{"formula": "CuIr", "sg": "C2/m", "xc": "HSE03", "density of electronic states g(E) within roughly 0.2 eV on either side of the Fermi level [states/eV per atom]": 0.768}
{"formula": "L21 GaCo2Fe", "xc": "r²SCAN", "total magnetic moment per atom [Bohr magnetons per atom]": 1.29, "measured": "saturation moment per atom 1.26 μB"}
{"formula": "Y2GeCl2", "sg": "R-3m", "xc": "r²SCAN", "conduction-band effective mass [m₀]": 0.35}
{"formula": "In2AsSb (110)", "sg": "Pmc21", "case": "thickness t = 3.9 Å", "xc": "PBEsol", "theoretical VBM–CBM gap [eV]": 1.24, "measured": "InAs0.50Sb0.50 (alloy, zinc blende, F-43m): band gap 0.11 eV (film, 5 K, magneto-infrared transmission)"}